First-principles data

At the DFT-HSE06 level, SnAlCuSc (space group #47) shows a density of states within about 0.4 eV of the Fermi energy of 0.267 states/eV per atom. According to EAM (force field), WTa$_{2}$ (space group #63) has a mean atomic volume of 17.2 Å^3/atom. According to DFT-HSE06, the Pd$_{2}$CoFe (100) surface (space group #139) (slab thickness = 5.6 Å) (remark: doubtful: it includes the strain energy of another functional's geometry) has a surface energy per unit area of 1.64 J m-2. At the r2SCAN+SOC level, the Na$_{Ga}$ defect (site 2 of 2) in hexagonal Ga$_{2}$S$_{3}$ (1 of 12 replaced) shows a substitution energy of 0.64 eV. At the DFT-HSE06 level, ordered In$_{0.5}$Ga$_{0.5}$As (space group #115) shows a mean atomic volume of 25.6 Å^3/atom. At the rMS-RPBEl level, a (100) thin film of CoRh$_{2}$Se$_{6}$ (roughly 9 angstroms thick, using the ordered phase's crystallographic axes, outermost selenium atoms replaced by tellurium) (remark: doubtful: the average over energy may be far from the value at the Fermi level itself, and can even change the other way) shows a density of states within about 0.2 eV of the Fermi energy of 0.639 states/eV per atom. At the DFT-r2SCAN level, the HgNaF$_{3}$ (11$\bar{2}$0) surface (space group #161) (slab thickness = 5.9 Å) shows an ionization energy of 7.49 eV. According to DFT-PBEsol, Re substituting for Ni in L12 Ni3Fe (space group Pm-3m) (1 in 24) has a substitution energy of 0.73 eV. According to AM05, Cu$_{2}$AgCa$_{2}$ (space group #15) (remark: doubtful: it includes the strain energy of another functional's geometry) has a ΔH$_{f}$ of -0.10 eV/atom. According to DFT-r2SCAN, the Ga$_{Sn}$ defect (next to 3 Se and 3 Te) in Sn$_{2}$Pb$_{5}$Se$_{2}$Te$_{5}$ (space group #8) (1 of 6 replaced) has a substitution energy of 0.62 eV. At the r2SCAN+D3(BJ) level, Bi$_{6}$Sb$_{6}$O$_{6}$AsS$_{11}$ (space group #35) shows a computed energy gap between occupied and unoccupied states of 0.000 eV. At the DFT-HSE06 level, the Va$_{C}$ (q = 0) defect in GeSi$_{8}$C (space group #8) (60-atom supercell, elemental reference states) (remark: doubtful: it includes the strain energy of another functional's geometry) shows a defect formation energy of 1.40 eV. At the r2SCAN+D3(BJ) level, a neutral Se vacancy (site 4 of 7) in Pt4SSe7 (space group P3m1) (36-atom cell, from the pure elements) shows a defect formation energy of 2.03 eV. At the DFT (LDA) level, Cs2TiClBr5 (space group I4mm) (remark: doubtful) shows an average electron effective mass of 2.25 m₀. According to HISS, the Tl$_{Ga}$ defect in Ga$_{2}$Co$_{2}$Ge (space group #164) (1 of 12 replaced) has a density of states within about 0.4 eV of the Fermi energy of 0.414 states/eV per atom. At the DFT-HSE06 level, the Zn$_{Al}$ defect (next to 2 P and 2 Sb) in Al$_{2}$Ga$_{6}$P$_{7}$Sb (space group #1) (1 of 4 replaced) shows a computed energy gap between occupied and unoccupied states of 0.000 eV. At the mTASK level, a freestanding sheet of Al$_{3}$B$_{5}$N$_{5}$P$_{3}$ (space group #8) (2 ML) (remark: doubtful: the cell may not be fully relaxed) shows a computed smallest direct gap of 2.720 eV. At the DFT-HSE06 level, a neutral Zn-on-Au antisite (12-fold site) in LaAu9Zn3 (space group P-1) (26-atom cell, from the pure elements) (remark: doubtful: it includes the strain energy of another functional's geometry) shows a defect formation energy of -0.09 eV. According to DFT-PBEsol, the (001) surface of ZrGa2Al3 (space group C2/c) (11.7 Å film) has a density of states within about 0.2 eV of the Fermi energy of 0.350 states/eV per atom. At the DFT-HSE06 level, the HgCd$_{2}$Mg$_{2}$S$_{5}$ (010) surface (space group #8) (slab thickness = 4.1 Å) shows a computed smallest direct gap of 3.368 eV. According to DFT-HSE06, Mn$_{2}$WReTa$_{4}$ (space group #25) has a density of states within about 0.4 eV of the Fermi energy of 0.346 states/eV per atom, a G$_{VRH}$ of 137.1 GPa, a Young's modulus (Voigt–Reuss–Hill average) of 350.7 GPa, a frequency of the highest optical mode at Γ in the computed cell of 296.4 1/cm, an E$_{mix}$ (ref. Ta$_{2}$WMn and Ta$_{2}$ReMn, both Pmma) of 1.266 meV per atom and a Voigt-Reuss-Hill Poisson ratio ν$_{VRH}$ of 0.279. According to DFT-r2SCAN, the Sb$_{Zr}$ (q = 0) defect (5-fold site) in Zr$_{5}$Sb$_{3}$ (space group #193) (48-atom simulation cell, Sb-rich chemical potentials) has a defect formation energy of -1.83 eV. At the BEEF-vdW level, AlLa$_{3}$O (space group #221) shows a density of states within about 0.4 eV of the Fermi energy of 0.812 states/eV per atom. At the DFT (LDA) level, the Ir$_{2}$FeTi$_{3}$ (110) surface (space group #123) (slab thickness = 10.3 Å) shows an E$_{vac}$ − E$_{F}$ of 4.64 eV. At the DFT-PBEsol level, Ge substituting for Al in LiAlSi2O6 (space group C222) (1 in 4) shows a computed widest gap in the density of states around E$_{F}$ of 3.139 eV and a computed energy gap between occupied and unoccupied states of 0.195 eV. According to DFT-r2SCAN, SnPd (space group #194) has a mean atomic volume of 20.1 Å^3/atom. Measurements on SnPd (Pnma) find a volume of 18.74 Å³/atom (diffraction). According to DD-RSH-CAM, the Ta$_{Al}$ defect in AlWO$_{4}$ (space group #12) (1 of 6 replaced) has a computed widest gap in the density of states around E$_{F}$ of 2.010 eV and a computed energy gap between occupied and unoccupied states of 0.249 eV. According to DFT-HSE06, the Pd$_{5}$Fe (010) surface (space group #65) (slab thickness = 22.9 Å) has a computed band gap E$_{g}$ of 0.00 eV. According to DFT-HSE06, the S$_{N}$ defect in CdCsN$_{3}$O$_{6}$ (space group #146) (x_S = 8.33%) has a lattice constant a of 7.877 angstrom, a cell length c of 9.526 angstrom, an average distance from the dopant site to its 2 nearest neighbors of 1.495 angstrom and a ΔV$_{atom}$/V$_{atom}$ of 2.313 %. According to DFT (LDA), the InAuMgCa (110) surface (space group #36) (slab thickness = 8.2 Å) (remark: doubtful: it includes the strain energy of another functional's geometry) has a surface energy per unit area of 1.25 J m-2. According to PBEsol+SOC, MoCuO$_{4}$-III (remark: not the ground state; doubtful) has a largest on-site spin moment of 0.051 Bohr magnetons and a maximum magnitude of the site-projected orbital moment of 0.007 Bohr magnetons. According to DFT-r2SCAN, ZnIr$_{2}$Cr (space group #123) has a lattice constant a of 2.738 angstrom and a cell length c of 7.088 angstrom.